AlAgMg2 in P6_3/mmc, #194 was studied in SevenNet-l3i5 (machine-learned potential), where its shear modulus (Hill average) equals 12.98 GPa, its Young's modulus (Hill average) equals 35.91 GPa, its elastic constant C11 equals 80.62 GPa, its elastic constant C12 equals 58.67 GPa, its elastic constant C13 equals 27.67 GPa and its elastic constant C33 equals 77.82 GPa.
Sr4Sn3O10 in I4/mmm (+2.4% biaxial strain in the (100) plane, other dimensions held) was studied in PBEsol, where its hole mass (harmonic mean over directions) equals 1.256 m_e and its mean in-plane stress, positive in tension equals 7.204 GPa.
Within r2SCAN, ilmenite-type SnZnO3 in R-3, #148 is found to have a volume of 11 Å³/atom.
Within r2SCAN, ZnGeIn2O5 in P3m1 (remark: doubtful: it includes the strain energy of another functional's geometry) is found to have an energy of formation of -1.3 eV/atom.
Within PBEsol+DMFT, Ni9PtFe2 in P4/mmm, #123 is found to have a largest lasting moment of a d shell in the paramagnet of 2.523 μB and a largest instantaneous moment of a d shell of 2.746 μB.
RuO2 in C2/m, #12 ((001) plane strained biaxially by -0.5%) was studied in PBEsol, where its volume equals 11 Å³/atom. In the lab, unstrained RuO2 (P42/mnm) shows a volume of 10.45 Å³/atom (diffraction).
V2Sr3O8 in C2, #5 ((001) plane strained biaxially by -1.6%) was studied in PBEsol (remark: doubtful), where its mean electron mass equals 2.03 m_e.
IrCo3Nb2 in R-3m, #166 was studied in PET-OMat-S (machine-learned potential), where its shear modulus (Hill average) equals 109.0 GPa, its Young's modulus (Hill average) equals 282.2 GPa, its elastic constant C11 equals 383.9 GPa, its elastic constant C12 equals 151.3 GPa, its elastic constant C13 equals 164.4 GPa and its elastic constant C33 equals 339.3 GPa.
Within PBEsol, Zn3Nb4 in P6/mmm, #191 (in the Nb4Al3 lattice) is found to have a mean distance to the nearest neighbour of 2.611 Å and a mean distance from the Zn site to its 12 nearest neighbours of 2.795 Å.
InLi2AsI6 in R-3, #148 was studied in PBEsol, where its hole mass (harmonic mean over directions) equals 0.236 m_e, its shear modulus (Hill average) equals 8.31 GPa, its Young's modulus (Hill average) equals 20.67 GPa, its elastic constant C11 equals 30.98 GPa and its elastic constant C12 equals 9.67 GPa.
C6H18Br2N2Pd in C2/m, #12 was studied in HSE12s, where its calculated smallest direct gap equals 3.818 eV.
Within HSE06, Ni2NpGe2 in P4/mmm, #123 (+1.5% axial strain along [001] at fixed cross-section) is found to have a largest spin moment on one atom of 3.277 μB.